First-principles data

| compound | space group | measured | functional | result |
|---|---|---|---|---|
| Ga3AlO6 | P-1 | Al0.5Ga1.5O3 (alloy, monoclinic beta, C2/m): band gap = 5.15 eV (film, XPS energy loss onset) | hybrid DFT (HSE06) | computed E<sub>g</sub>^dir 4.66 eV; density ρ 5.42 g/cm³; E<sub>compound</sub> − E<sub>competing</sub> phases 2 meV atom⁻¹ |
| indium monosulfide | P6<sub>3</sub>/mmc | InS (orthorhombic, Pnnm): smallest direct gap = 2.58 eV (single crystal, 10 K, optical absorption), band gap = 1.9 eV | hybrid DFT (HSE06) | computed E<sub>g</sub>^dir 1.70 eV; computed energy gap including spin-orbit interaction 1.70 eV |
| CsCuAu2S2 | C2/m | - | r2SCAN+rVV10 | computed E<sub>g</sub>^dir 1.76 eV |
| strontium orthogermanate | P-3m1 | - | hybrid DFT (HSE06) | computed E<sub>g</sub>^dir 4.46 eV |
| CuPt-ordered Ga<sub>2</sub>AsP | R3m | GaP0.5As0.5 (alloy, F-43m): smallest direct gap = 2.04 eV (polycrystal, 1e+17 carriers per cm³, 300 K, electroreflectance) | HSE06+D3 | computed E<sub>g</sub>^dir 2.02 eV; density ρ 4.89 g/cm³; E<sub>compound</sub> − E<sub>competing</sub> phases 12 meV atom⁻¹ |
| Ge7Si9 | P1 | - | hybrid DFT (HSE06) | computed E<sub>g</sub>^dir 1.21 eV; density ρ 3.72 g/cm³; E<sub>compound</sub> − E<sub>competing</sub> phases 12 meV atom⁻¹ |
| Pb<sub>3</sub>Zn<sub>2</sub>O<sub>8</sub> | C2/m | - | hybrid DFT (HSE06) | computed E<sub>g</sub>^dir 1.45 eV |
| AgIn<sub>3</sub>Sb<sub>2</sub>Te<sub>2</sub> | P-4m2 | - | hybrid DFT (HSE06) | computed E<sub>g</sub>^dir 0.45 eV |
| Ca<sub>2</sub>CuBe<sub>2</sub>P<sub>3</sub> | P6<sub>3</sub>/mmc | - | r2SCANh | computed E<sub>g</sub>^dir 1.54 eV; density ρ 3.09 g/cm³; E<sub>compound</sub> − E<sub>competing</sub> phases 28 meV atom⁻¹ |
| NaZn<sub>2</sub>AlS<sub>4</sub> | I-42m | - | hybrid DFT (HSE06) | computed E<sub>g</sub>^dir 3.65 eV |
| TlAgPbAs<sub>2</sub>S<sub>5</sub> | P-1 | density = 5.8 g/cm³ (hatchite, calculated from X-ray cell) | r2SCANh | computed E<sub>g</sub>^dir 2.47 eV; computed energy gap including spin-orbit interaction 2.14 eV; density ρ 5.55 g/cm³; E<sub>compound</sub> − E<sub>competing</sub> phases -8 meV atom⁻¹ |
| KLi3Te2 | C2/m | - | DFT (r2SCAN) | computed E<sub>g</sub>^dir 2.98 eV |
| Cd<sub>2</sub>Zn<sub>2</sub>SeS<sub>3</sub> | C2 | - | hybrid DFT (HSE06) | computed E<sub>g</sub>^dir 2.41 eV |
| NaInGeSe<sub>4</sub> | I-4 | - | hybrid DFT (HSE06) | computed E<sub>g</sub>^dir 2.70 eV |
| Sr<sub>3</sub>Se<sub>2</sub>S | Cc | - | hybrid DFT (HSE06) | computed E<sub>g</sub>^dir 3.71 eV; computed energy gap including spin-orbit interaction 3.63 eV |
| MgCd<sub>2</sub>Se<sub>3</sub> | Imm2 | - | hybrid DFT (HSE06) | computed E<sub>g</sub>^dir 2.16 eV |